bytízite (Cu3SbSe3); vdW-DF2; lattice constant a: 8.267 Å; lattice constant b: 10.894 Å; lattice constant c: 7.580 Å [measured: a = 7.981, b = 10.604, c = 6.834 Å (powder, X-ray diffraction, on the paper's own axes)]
monoclinic arsenic telluride; r²SCAN+D4; volume: 29.6 Å³ per atom [measured: volume = 28.45 Å³/atom (diffraction)]
rock salt silver chloride; RPBE; formation energy: -0.42 eV per atom [measured: formation enthalpy = -127 kJ/mol (cubic, 293 K)]
D03 Fe3Ga in Fm-3m; DFT-PBEsol; volume: 11.4 Å³ per atom [measured: Fe3Ga (Pm-3m): volume = 12.67 Å³/atom (diffraction)]
CsCl-type LaAg in Pm-3m; DFT-HSE06; elastic constant C33: 74.5 GPa; elastic constant C44: 24.5 GPa; elastic constant C66: 24.5 GPa [measured: C44 = 20.9 GPa (270 K, elastic constant measurement)]
filled skutterudite EuOs4Sb12; r²SCAN+rVV10; net magnetic moment: 0.34 μB per atom [measured: saturation moment per atom = 0.3529 μB (1.8 K, magnetisation)]
cesium lithium sulfate in Pnma; r²SCANh; calculated band gap: 7.00 eV
orthorhombic barium orthosilicate; PBE+D3; formation energy: -3.09 eV per atom [measured: formation enthalpy = -2272.3 kJ/mol, or -3.3644 eV/atom (orthorhombic, 298 K)]
B1 thorium monocarbide; revPBE; volume: 19.4 Å³ per atom
terbium nitride in Fm-3m; DFT-r2SCAN; lattice constant a: 4.929 Å [measured: a = 4.936 Å (NaCl type)]
tungsten oxytetrachloride in I4; PBE0; lattice constant a: 9.606 Å; lattice constant c: 3.995 Å [measured: a = 8.48, c = 3.995 Å (crystal structure determination)]
bismuth selenoiodide in Pnma, geometry from r2SCAN plus rVV10 nonlocal correlation; G0W0@r²SCAN; calculated least direct gap: 2.39 eV [measured: BiSeI (Pnma): smallest direct gap = 1.39 eV (film, room-temperature photoluminescence peak)]
SrHI3O9 in P21/c; MS2; volume: 15.0 Å³ per atom
L21-Ni2TiAl; HSE06+D3; spin moment of Ni: 0.20 μB
Heusler Cu2MnIn; revTPSS; formation energy: 0.03 eV per atom
calcium tungstate in I41/a; revPBE; volume: 14.1 Å³ per atom [measured: volume = 13.04 Å³/atom (298 K, diffraction)]
B11 TiAg in P4/nmm; DFT-PBEsol; volume: 16.6 Å³ per atom [measured: TiAg (P4/mmm): volume = 17.17 Å³/atom (diffraction)]
antifluorite Li2Te in Fm-3m; DFT-PBEsol; lattice constant a: 6.445 Å [measured: a = 6.5 Å (fluorite, X-ray diffraction)]
TmZn in Pm-3m; rev-vdW-DF2; volume: 21.2 Å³ per atom [measured: volume = 21.70 Å³/atom (diffraction)]
Cr2GeC MAX phase in P63/mmc; B3LYP; lattice constant a: 3.070 Å; lattice constant c: 12.495 Å [measured: a = 2.954, c = 12.08 Å (MAX phase)]
magnesiochromite (magnesium chromite); PBE+D3; spin moment of Cr: 2.33 μB [measured: ordered moment = 2.63 μB (for Cr, 4.2 K)]
tetragonal BaTiO3 in P4mm; optB86b-vdW; formation energy: -3.36 eV per atom [measured: formation enthalpy = -397.6 kcal/mol (298 K)]
orthorhombic TiPd martensite; r²SCANh; spin moment of Ti: 0.82 μB
strontium magnesium fluoride in P21; r²SCAN0; calculated least direct gap: 10.45 eV
lead sesquioxide in P21/c; vdW-DF2; lattice constant a: 7.856 Å; lattice constant b: 5.917 Å; lattice constant c: 8.092 Å; cell angle β: 112.57 degrees
CsCeCdSe3 in Cmcm; BLYP (remark: in its own antiferromagnetic order); net magnetic moment: 0.00 μB per atom
rock salt strontium selenide in Fm-3m; DFT-HSE06 (remark: without LO-TO splitting); highest zone-center phonon frequency: 132 cm⁻¹ [measured: zone-centre TO phonon = 141 cm⁻¹]
B1 barium oxide; RPBE; elastic constant C33: 98.3 GPa; elastic constant C44: 36.1 GPa; elastic constant C66: 36.1 GPa [measured: C44 = 35.5 GPa (single crystal, 293 K, ultrasonic)]
C15 HfZn2 in Fd-3m; r²SCAN+D3; formation energy: -0.30 eV per atom
Cs2ZnSn3Se8 in P212121; PBE0 (remark: it relaxed far from the starting structure); calculated least direct gap: 3.03 eV [measured: band gap = 2.12 eV (orthorhombic)]
Mn3Ta2O8 in I41/a; HSE06+D3 (remark: D3 may have made this false); calculated least direct gap: 3.84 eV
sodium telluride in Fm-3m; MS2; lattice constant a: 7.250 Å [measured: a = 7.329 Å (antifluorite)]